DFT results

PBE gives perovskite MnRbF3 in Pm-3m, No. 221 a calculated smallest direct gap of 2.97 eV.
HSE06 predicts that cubic ZrGeF6 in Fm-3m, No. 225 has a calculated smallest direct gap of 6.02 eV and a crystallographic density D_x of 2.98 g/cm3.
r2SCAN gives trigonal La6Ca2O9 in P-3m1, No. 164 a ΔE_f of -3.21 eV/atom.
r²SCAN+rVV10 predicts that orthorhombic GaSCl in Pca2_1, No. 29 has a net magnetic moment μ of 0.00 μB per atom.
r²SCAN+rVV10 gives ScGaI6 in R3 a cell volume per atom of 37.0 Å^3/atom.
r2SCAN predicts that cubic NiK2H6 in Fm-3m, No. 225 has a cell volume per atom of 13.8 Å^3/atom.
r²SCAN+U predicts that rhombohedral CeLaTeF4 in R3m, No. 160 has a calculated smallest direct gap of 1.47 eV.
r²SCAN+U gives rhombohedral MgFeC2O6 in R-3, No. 148 a net magnetic moment μ of 0.40 μB per atom.
r2SCAN predicts that monoclinic Ba4B2ON4 in C2/m, No. 12 has an O p-orbital contribution to the top of the valence band of 0.0 %.
PBEsol gives orthorhombic HgAg2Br4 in Cmmm, No. 65 a crystallographic density D_x of 6.69 g/cm3.
r2SCAN predicts that tetragonal AlBe2F7 in I4/mmm, No. 139 has a crystallographic density D_x of 1.90 g/cm3, a formation energy with respect to competing phases of 115 meV atom⁻¹ and an atomisation energy per atom of 5.27 eV/atom.
PBE predicts that trigonal NiCo2Si6 in P-3m1, No. 164 has a bulk modulus of 171 GPa.
PBE gives tetragonal CrAg3ClO4 in P4/nmm, No. 129 a cell volume per atom of 16.5 Å^3/atom. Measurements on it find a volume of 16.10 Å³/atom (293 K, diffraction).
r²SCAN+rVV10 gives monoclinic VPa2O6 in C2/m, No. 12 a ΔE_f of -3.52 eV/atom.
r²SCAN+rVV10 gives cubic AlIn2LiCl6 in Fm-3m, No. 225 a calculated energy band gap of 3.57 eV.
HSE06 gives monoclinic Al2BaSe2S2 in C2, No. 5 a calculated smallest direct gap of 4.47 eV and a crystallographic density D_x of 3.57 g/cm3.